DFT (r2SCAN) run on hcp Pd finished: average volume per atom = 15.0 Å³ per atom; vs experimental value: Pd (Fm-3m): volume = 14.71 Å³/atom (diffraction)
DFT (PBEsol) run on Al2AsInN4 (No. 111) finished: average volume per atom = 12.7 Å³ per atom
DFT (LDA) run on FeLiNbO4 (No. 74) finished: average volume per atom = 10.7 Å³ per atom
PET-MAD-S 1.6 (machine-learned potential) run on CSe4Sn (No. 5), under an applied pressure of 7.5 GPa finished: average volume per atom = 20.4 Å³ per atom